First-principles data

hexagonal GST-147 [P-3m1, No. 164] / optB88-vdW / mean atomic volume 32.7 A^3/atom
MgCl2 [Pnnm] / LDA / mean atomic volume 20.3 A^3/atom; vs observed: MgCl2 (P-3m1): volume = 22.68 Å³/atom (diffraction)
HfGeO4 [P21/c] / PBE / mean atomic volume 11.2 A^3/atom; vs observed: HfGeO4 (I41/a): volume = 10.34 Å³/atom (diffraction)
K4NiPt [R-3m, No. 166], +1% uniaxial deformation along [1-100] / PET-OMat-S (machine-learned potential) / mean atomic volume 38.5 A^3/atom